First-principles data

orthorhombic HfCuGa2 (Cmcm) (at 2 GPa) was studied in PET-MAD-S 1.6 (machine-learned potential), where its volume equals 15.4 Å³/atom. rhombohedral SrBi2TiO6 (R3) was studied in GGA-PBEsol, where its volume equals 14.7 Å³/atom. Within HSE, tetragonal Ca3ScPt4 (P4/mmm) is found to have a volume of 20.3 Å³/atom. trigonal In3AlNAs3 (P3m1) (+1.2% biaxial strain in the (0001) plane) was studied in GGA-PBEsol, where its volume equals 23.8 Å³/atom. Within SevenNet-l3i5 (machine-learned potential), orthorhombic Co5Ge3 (Cmmm) is found to have a volume of 11.7 Å³/atom. Within MACE-MPA-0 (machine-learned potential), BaCd3O4 (Cmmm) is found to have a volume of 15.5 Å³/atom. Within PET-OMat-S (machine-learned potential), hexagonal Nb2Mn3Pt (P6_3/mmc) is found to have a volume of 14.0 Å³/atom. Within r²SCAN+SOC, cubic WGaI6 (F-43m) is found to have a volume of 43.0 Å³/atom. Zr2AgAuZn4 (Amm2) was studied in GGA-PBEsol, where its volume equals 16.6 Å³/atom. hexagonal Ru9Pt (P-6m2) (at 10 GPa) was studied in PET-MAD-S 1.6 (machine-learned potential), where its volume equals 13.2 Å³/atom. Within GGA-PBEsol, Bi2RuFeO6 (Cm) is found to have a volume of 12.6 Å³/atom. cubic SnTe (-2.4% uniaxial strain along [001]) was studied in PET-MAD-S 1.6 (machine-learned potential), where its volume equals 31.9 Å³/atom. Measurements on unstrained SnTe (Fm-3m) find a volume of 31.45 Å³/atom (diffraction).